Calculated properties

compound; symmetry; system; experiment; theory; remark; result
tetragonal CaTiO3; I4/mcm; uniaxial [110] strain of -0.75%; -; DFT-r2SCAN; doubtful; hole eff. mass (directional harmonic avg.) 1.902 m_e
Zr2NbSi2; P4/mbm; uniaxial [110] strain of -3.6%; -; DFT-PBEsol; -; "near-Fermi-level density of states (DOS, window half-width ≈ 0.2 eV) 0.420 states/eV per atom; total energy per atom referenced to zero strain 20.59 meV atom⁻¹; uniaxial stress (tension positive) -10.33 GPa"
AsOF; P21; (010) in-plane biaxial strain of +1%; -; rev-vdW-DF2; -; electron effective mass m* 1.23 m_e
AgH2OCl; Pmma; +2% biaxial strain parallel to (001), zero out-of-plane strain; -; DFT-HSE06; -; "theoretical minimum vertical band gap 2.908 eV; median optical transition energy E_med 10.27 eV"
Sr2CaB6O12; R-3; -; -; DFT-HSE06; -; formation energy per atom -2.8 eV atom⁻¹
Zr3Co3Zn2Hg; Amm2; Pm atomic arrangement with 50% mixed pairs; -; MACE-MPA-0 (machine-learned potential); -; E − E(Amm2 order, 33% unlike pairs) 2.150 meV atom⁻¹
YPt2Ge2; P4/nmm; at 3 GPa; -; DFT-PBEsol; -; near-Fermi-level density of states (DOS, window half-width ≈ 0.2 eV) 0.520 states/eV per atom
NpOs2Si2; I4/mmm; -; -; DFT-r2SCAN; doubtful; "G_H 90.18 GPa; E_VRH 230.6 GPa; elastic stiffness c11 289.4 GPa; elastic stiffness c12 137.4 GPa; elastic stiffness c13 108.6 GPa; elastic stiffness c33 278.3 GPa"
Sn7Pb2Si5; R3m; -; -; DFT-PBEsol; -; near-Fermi-level density of states (DOS, window half-width ≈ 0.4 eV) 0.200 states/eV per atom
MnPdTe; R3m; -; -; DFT-HSE06; -; largest on-site spin moment 4.426 Bohr magnetons
Nb2NiBi; P21/m; -; -; DFT-r2SCAN; -; cell volume per atom 18 Å^3/atom
Pt5GeP; P4/mmm; -; -; DFT-PBEsol; -; bulk elastic modulus 228 GPa
Ba4Bi2Se; I4/mmm; -; -; vdW-DF-cx; -; minimum optical phonon frequency ω_min at the Γ point (imaginary modes negative) -29.67 cm⁻¹
Ag2InGaS4; I-42m; -; -; DFT-PBEsol; -; "elastic stiffness c33 89.58 GPa; elastic stiffness c44 25.66 GPa; Poisson's ratio (Hill) 0.372; polycrystalline longitudinal elastic wave velocity v_l 4.361 km s⁻¹; transverse sound velocity v_t of the polycrystalline aggregate 1.970 km s⁻¹; Debye temperature (elastic) 234.9 K"
ordered Cd0.75Hg0.25S; Amm2; (010) in-plane biaxial strain of +1.5%; -; v2-sregTM; -; median optical transition energy E_med 5.065 eV
CuMoO4; Cmcm; uniaxial [100] strain of +0.8%; -; optB88-vdW; -; net magnetic moment μ 0.2 μB per atom
Zr2NbRh2; Immm; -; -; PET-OMat-S (machine-learned potential); -; bulk elastic modulus 155 GPa
Ca2ZnO3; P-3m1; -; -; mBEEF; -; formation energy per atom -2.6 eV atom⁻¹
AgGaS2; I-42d; on the lattice of AgGaSe2; -; DFT (LDA); -; hole eff. mass (directional harmonic avg.) 0.199 m_e
h-BN; -; uniaxial [1-100] strain of -3.6%; unstrained BN (P63/mmc): volume = 9.04 Å³/atom (diffraction); DFT (LDA); -; cell volume per atom 8 Å^3/atom
NbCo3NiAg; Cm; Cm order with 33% unlike pairs; -; DFT-r2SCAN; doubtful; formation energy per atom 0.0 eV atom⁻¹
ZrTiSe3Te; Cm; under 1.5 GPa; -; DFT-HSE06; -; near-Fermi-level density of states (DOS, window half-width ≈ 0.2 eV) 0.068 states/eV per atom
Sb2S2Se; Pnnm; -; -; DFT-PBEsol; -; highest phonon frequency at q = 0 for the cell used in the calculation 241.4 cm⁻¹
Hf2OF5; Immm; -; -; BEEF-vdW; -; near-Fermi-level density of states (DOS, window half-width ≈ 0.2 eV) 0.423 states/eV per atom
ordered Ti0.8Zr0.2Se2; P-3m1; -; -; rev-vdW-DF2; -; cell volume per atom 22 Å^3/atom
ScSe2; Pmmn; -; -; DFT-HSE06; doubtful: the cell's symmetry or starting geometry may have kept it from a lower structure; theoretical energy gap 0.0 eV
Al6C3N2; R-3m; uniaxial [1-100] strain of +1%; -; GAM; -; "total energy per atom referenced to zero strain 0.622 meV atom⁻¹; uniaxial stress (tension positive) 2.000 GPa"
NbSiSe; P4/nmm; -; -; DFT (LDA); doubtful: it includes the strain energy of another functional's geometry; formation energy per atom -0.7 eV atom⁻¹
Zr4C2PSe; P-6m2; using the Ti4C2PSe cell parameters; -; DFT-HSE06; -; bulk elastic modulus 403 GPa
Hf3RhFe2Al3; P-62m; -; -; r2SCAN+rVV10; -; formation energy per atom -0.5 eV atom⁻¹
NiAu; R-3m; -; -; TPSS; -; theoretical energy gap 0.0 eV
TiNiB; P-3m1; -; -; DFT-r2SCAN; -; "D_calc 5.899 g/cm3; ⟨d_NN⟩ 2.169 Å; length of lattice vector a 2.924 Å; c-axis length 8.925 Å; average Ni-site bond length (12 nearest neighbors) 2.725 Å"